Computed values

Ruddlesden-Popper Ba2ZrO4 (space group I4/mmm) was studied in DFT-HSE06, where its calculated minimum direct band gap equals 4.820 eV and its directionally averaged hole effective mass (harmonic mean) equals 1.476 m₀. Within r2SCAN+rVV10, MoNi3 (space group R-3m) is found to have a volume of 11.9 Å^3/atom. As measured, MoNi3 (Pmmn) has a volume of 11.90 Å³/atom (diffraction). Within DFT (LDA), rhombohedral Ga₂InBSb₄ (space group R3m, rhombohedral) (at p = 1 GPa) is found to have a density of states N(E) averaged over approximately EF ± 0.2 eV of 0.069 states/eV per atom. tetragonal Pt₂Hf₃Mg (space group P4/mmm, tetragonal) was studied in optB88-vdW, where its volume equals 19.0 Å^3/atom.